ScKF₄ (P2/c, monoclinic) / DFT (r2SCAN) / volume 16.8 Å³/atom; vs observed: ScKF4 (C2/m): volume 16.71 Å³/atom (293 K, diffraction)
GaCd₃Sb₃ (C222₁, orthorhombic) / r²SCAN+rVV10 / density 6.25 g/cm³ / energy above competing phases 87 meV/atom / cohesive energy 2.22 eV/atom / states at Fermi level 0.08 per eV per atom
V₂NbN (C222₁, orthorhombic) / DFT-PBEsol / density 7.09 g/cm³ / states at Fermi level 0.60 per eV per atom
AuAsF₈ (P1̄, triclinic) / r²SCAN+D4 / volume 15.2 Å³/atom
Cu₂Li₄Se₃ (I4/mmm, tetragonal) / r²SCANh / volume 16.9 Å³/atom
HgAgSBr (Pmma, orthorhombic) / r²SCAN+D4 / net magnetic moment 0.00 μB/atom
BiPbCs (C222₁, orthorhombic) / DFT (r2SCAN) / formation energy -0.43 eV/atom
Nb₃Sb₂Te₅ (I4̄3m, cubic) / hybrid DFT (HSE06) / calculated least direct gap 1.50 eV / calculated band gap with spin-orbit coupling 1.17 eV
Bi₂AgLiSe₄ (P3̄m1, trigonal) / hybrid DFT (HSE06) / calculated least direct gap 1.53 eV
LiBaTeF (P4/nmm) / hybrid DFT (HSE06) / calculated band gap 3.37 eV
MnCa₂N₃ (Immm, orthorhombic) / r²SCAN+rVV10 / density 3.73 g/cm³ / energy above competing phases 349 meV/atom / cohesive energy 4.41 eV/atom / states at Fermi level 0.41 per eV per atom
AlRbGeO₄ (Cc, monoclinic) / DFT-PBE / net magnetic moment 0.00 μB/atom